First-principles data

[r2SCAN meta-GGA] trigonal NaLi₂In₄Rh₅F₃₀ (P3̄): volume = 12.7 Å³ per atom
[r²SCAN+rVV10] tetragonal intermetallic La₂Sn (I4/mmm), (105)-oriented surface: specific surface energy = 0.97 J/m²
[RPBE] epsilon-Ag3Sn (Pmmn), (001) surface: work function = 4.13 eV
[r2SCAN meta-GGA] triclinic BiB₂AsO₆ (P1): ρ = 5.14 g/cm³, E_hull (compound itself excluded from the hull) = 47 meV atom⁻¹, cohesive energy E_c = 5.38 eV/atom
[r²SCAN+rVV10] Cs2CuGaAs2 (Ibam): ρ = 5.12 g/cm³, cohesive energy E_c = 2.95 eV/atom
[HSE06, as a correction to r²SCAN+rVV10] monoclinic Li₂CdSiTe₃Se (Cm), (110)-oriented surface, against: water (remark: from the mean of two faces 0.6 eV apart; about 0.8 eV more on a face of like energy; a learned potential puts a cut that couldn't be used 0.05 J/m² lower): HSE06 ionization potential = 5.64 eV, E_vac − E_C (HSE06) = 3.47 eV
[r2SCAN meta-GGA] tetragonal tantalum niobium sulfide TaNb₄S₄ (I4/m), (110)-oriented surface (remark: on (110), next to Nb): H₂ dissociation barrier starting from the gas-phase molecule at the r2SCAN level = 0.02 eV, E_a(H₂* dissociation, r2SCAN) = 0.37 eV, energy of the H₂ dissociation transition state with the r2SCAN functional = 0.02 eV, r²SCAN co-adsorption energy of adjacent H₂ fragments = -0.13 eV
[r²SCAN+rVV10] rhombohedral yttrium nitride Y₂N (R3̄m): ΔE_f = -1.28 eV/atom
[HSE06 hybrid DFT] CaMgAlPN4 (P31): computed band gap = 4.53 eV
[r2SCAN meta-GGA] triclinic silver copper vanadium oxide Ag₉Cu₃V₄O₁₆ (P1), (121̄)-oriented surface: specific surface energy = 0.44 J/m²
[HSE06 hybrid DFT] monoclinic bismuth niobate (C2/c): computed band gap = 3.72 eV; vs experimental value: BiNbO4 (Pnna): optical gap 3.08 eV (at an unstated temperature, by diffuse reflectance, on a polycrystal)
[HSE06 hybrid DFT] monoclinic potassium zinc indium fluoride K₁₁Zn₈InF₂₈ (C2/m): computed band gap = 4.94 eV
[an estimate of Ce³⁺'s light (PBEsol ΔSCF and a learned potential's force constants, scaled to measurement)] monoclinic Li₄Sr₂CaSi₂N₆ (Cm): estimated Ce³⁺ 5d→4f emission energy = 1.35 eV
[r²SCAN+rVV10] rhombohedral Sn₃GeTe₄ (R3m), (101̄4)-oriented surface: specific surface energy = 0.39 J/m²
[r2SCAN meta-GGA] hexagonal zirconium tin carbide Zr₅Sn₃C (P6₃/mcm): ρ = 7.51 g/cm³, E_hull (compound itself excluded from the hull) = -20 meV atom⁻¹, cohesive energy E_c = 5.84 eV/atom, density of states at the Fermi level = 0.64 per eV per atom
[a hybrid's calculation of manganese's light (HSE06 ΔSCF on r²SCAN+U's structure, scaled to measurement)] MgZrF6 (Fm-3m), ion: Mn2+: Mn²⁺ emission energy = 2.17 eV
[r²SCANh] Mg2Ni2Ta2O9 (P-3c1): volume = 10.6 Å³ per atom
[the study of adsorption in HSE06 (starting from r²SCAN+rVV10's structures)] orthorhombic silver molybdate (Pnma), (010)-oriented surface, slab: large: HSE06 adsorption energy of CO = -0.80 eV
[rev-vdW-DF2] tetragonal cesium zirconium telluride CsZr₃Te₂ (P4/nmm): ΔE_f = -0.70 eV/atom
[r²SCANh] Ca2AuN (R-3m): computed smallest direct band-gap energy E_g,dir = 1.46 eV, computed band gap with SOC = 1.34 eV, ρ = 5.99 g/cm³, E_hull (compound itself excluded from the hull) = 15 meV atom⁻¹
[r2SCAN meta-GGA] tetragonal intermetallic KRh₈Ga₆Bi₂ (P4/mmm), (100)-oriented surface: specific surface energy = 1.25 J/m²
[HSE06 hybrid DFT] rhombohedral samarium rhenium oxide Sm₆ReO₁₂ (R3̄) (remark: 4f levels left out): computed band gap = 1.65 eV
[r2SCAN meta-GGA] tetragonal intermetallic Ta₃W₂In (P4/nmm): volume = 18.5 Å³ per atom
[r²SCAN+rVV10] Y3AsSe3 (Immm): ρ = 4.98 g/cm³, E_hull (compound itself excluded from the hull) = 54 meV atom⁻¹, cohesive energy E_c = 5.49 eV/atom, density of states at the Fermi level = 0.11 per eV per atom
[r2SCAN meta-GGA] triclinic Cs₁₁Sb₃O₁₃ (P1): modulus of rigidity (G) = 7 GPa, modulus of elasticity in tension = 18 GPa
[r2SCAN meta-GGA] trigonal iridium copper boride Ir₂CuB₂ (P3̄m1): K_0 = 219 GPa
[rev-vdW-DF2] skutterudite Co₂Ge₃Te₃ (R3̄): volume = 20.9 Å³ per atom
[r²SCAN+rVV10] Cs2Cu2MgI3Br3 (P21/m): magnetization M = 0.00 μB/atom
[r2SCAN meta-GGA] cubic intermetallic Fe₃Co₉Al₄ (Pm3̄m): K_0 = 198 GPa
[r2SCAN meta-GGA] SrLuGaSiO6 (P21/c): K_0 = 115 GPa
[r2SCAN meta-GGA] tetragonal Sr₂₃CdSi₈O₄₀ (P4): ΔE_f = -3.16 eV/atom
[r2SCAN meta-GGA] orthorhombic lutetium(III) telluride (Fddd): magnetization M = 0.00 μB/atom